| Compound | Space group | Case | observed | Theory | Result |
|---|---|---|---|---|---|
| tritin tetroxide (Sn3O4) | P2_1/c, no. 14 | hafnium substitutional on tin (Hf_Sn) (6-fold site), sublattice concentration 1/12 | Sn3O4 (P21/c): band gap 2.46 eV (powder, nanostructure, UV-vis diffuse reflectance) | optB88-vdW | calculated largest energy gap near the Fermi level 1.923 eV; calculated occupied-unoccupied gap 1.923 eV |
| Pb3SnO6 | R-3, no. 148 | indium substitutional on lead (In_Pb) (site 1 of 2), 16.7% In-doped | - | r2SCAN+rVV10 | calculated largest energy gap near the Fermi level 1.272 eV; calculated occupied-unoccupied gap 0.000 eV |
| niobium oxide arsenate (NbAsO5) | P4/n, no. 85 | tin substitutional on niobium (Sn_Nb), sublattice concentration 1/4 | - | DFT-HSE06 | calculated largest energy gap near the Fermi level 2.580 eV; calculated occupied-unoccupied gap 2.320 eV; total spin magnetic moment of the cell 1 μB; largest local magnetic moment (spin contribution) 0.745 μB |
| Pb7HgTe8 | Pmmm, no. 47 | - | - | M06-SX | calculated largest energy gap near the Fermi level 0.591 eV; calculated occupied-unoccupied gap 0.591 eV |
| Hg2Mo2O7 | P2/c, no. 13 | tungsten substitutional on molybdenum (W_Mo), sublattice concentration 1/8 | - | DD-PBE0 | calculated largest energy gap near the Fermi level 3.424 eV; calculated occupied-unoccupied gap 3.424 eV |
| TlTaF6 | R-3m, no. 166 | - | - | DFT-PBEsol | calculated largest energy gap near the Fermi level 5.019 eV; calculated occupied-unoccupied gap 5.019 eV |
| ordered PbSe0.25Te0.75 | Pm, no. 6 | - | - | evGW0@r2SCAN | calculated largest energy gap near the Fermi level 0.538 eV; calculated occupied-unoccupied gap 0.538 eV |
| palmierite-type Ba3Nb2O8 | R-3m | Ca substituting for Ba (6-fold site), 1 in 12 | - | DFT-r2SCAN | calculated largest energy gap near the Fermi level 5.019 eV; calculated occupied-unoccupied gap 5.019 eV |